Within TASK, C9H8ClNO3 [P-1] is found to have a calculated energy gap of 3.82 eV.
Pb2ZrO2Se2 [I4/mmm] (+1% [110] uniaxial strain) was studied in LDA, where its calculated energy gap equals 1.10 eV.
RuPdP [F-43m] was studied in GGA-PBEsol, where its calculated energy gap equals 0.00 eV.
CdSnZn2O4 [P2/m] was studied in LDA, where its calculated energy gap equals 0.00 eV.
ordered InSn0.5Ge0.5Se2 [P2/m] was studied in r²SCAN, where its calculated energy gap equals 0.00 eV.
NiBi2O6 [Pnnm] was studied in AM05, where its calculated energy gap equals 0.00 eV.
Within HLE17, SrCuSeF [P4/nmm] (+1.5% biaxial strain parallel to (001)) is found to have a calculated energy gap of 2.25 eV. In experiments on SrCuSeF (P4/nmm), the band gap is 2.8 eV (film, UV-vis-NIR optical transmission).
Within HSE, CuTi4Al5 [P4/mmm] (+0.75% shear, axes [001] and [110]) is found to have a calculated energy gap of 0.00 eV.
Within GW (G₀W₀@PBEsol), Li2RhGa [F-43m] is found to have a calculated energy gap of 0.00 eV.
Within BLYP, NiGaSe2 [Pmm2] is found to have a calculated energy gap of 0.00 eV.
Ti3S3Se2Te [P3m1] (same cell size and shape as Hf3S3Se2Te) was studied in r2SCAN+rVV10, where its calculated energy gap equals 0.00 eV.
ordered RbSr0.5Ca0.5As0.5P0.5 [Pm] (+3% [100] uniaxial strain) was studied in HSE, where its calculated energy gap equals 1.82 eV.
Within HISS, Ru2MoAl7Co [Cm] is found to have a calculated energy gap of 0.00 eV.
Within r²SCAN, BaMgSeSO8 [R3] is found to have a calculated energy gap of 4.95 eV.
Within mBEEF, Mo2ReS4Se2 [Cm] (+1.5% biaxial strain parallel to (001)) is found to have a calculated energy gap of 0.00 eV.
SnGeO4 [Cmmm] (-2.4% biaxial strain in the (100) plane) was studied in GGA-PBEsol, where its calculated energy gap equals 1.36 eV.
Within r2SCAN+rVV10, HfSnPt2S8 [C2/m] (on the lattice of HfSnPt2Se8) is found to have a calculated energy gap of 0.00 eV.
Within r2SCAN0, orpiment (As2S3) [P21/c] is found to have a calculated energy gap of 3.61 eV. Measurements on it find a band gap of 2.5 eV (monoclinic).
NiVO4 [C2/m] was studied in r2SCAN+rVV10, where its calculated energy gap equals 0.00 eV.
MgGa2O4 [Pnma] was studied in M05, where its calculated energy gap equals 5.75 eV.
Within HSE, CaCuAuSn2 [Cm] is found to have a calculated energy gap of 0.00 eV.
AuCl3 [P2_1/c] (+1% biaxial strain parallel to (001)) was studied in HSE06+D3, where its calculated energy gap equals 2.60 eV.
Within r²SCAN, Lu2C3N6 [C2/m] (same cell size and shape as Y2C3N6) is found to have a calculated energy gap of 2.81 eV.
FeCoPd6 [P4/mmm] (-1.5% biaxial strain parallel to (001)) was studied in rVV10, where its calculated energy gap equals 0.00 eV.
Within optPBE-vdW, YCoZn4 [F-43m] (at 10 GPa) is found to have a calculated energy gap of 0.29 eV.
Within r²SCAN, Hg3MgS4 [Amm2] (+3.6% shear strain between [001] and [010]) is found to have a calculated energy gap of 0.50 eV.
Within HISS, Hf3NiO [Cmcm] is found to have a calculated energy gap of 0.00 eV.
Within GGA-PBEsol, CoNi2InSb [P-6m2] (-1.5% uniaxial strain along [1-100]) is found to have a calculated energy gap of 0.00 eV.
Within mBEEF, ScInSeTe2 [R-3m] is found to have a calculated energy gap of 0.00 eV.
Within HISS, MgLi5Mn3Ni3 [Imm2] is found to have a calculated energy gap of 0.00 eV.
Within GAM, Ba2CuNi3P8 [P-4m2] is found to have a calculated energy gap of 0.00 eV.
Within r²SCAN, ordered Si0.5Ge0.125Sn0.375 [P3m1] is found to have a calculated energy gap of 0.00 eV.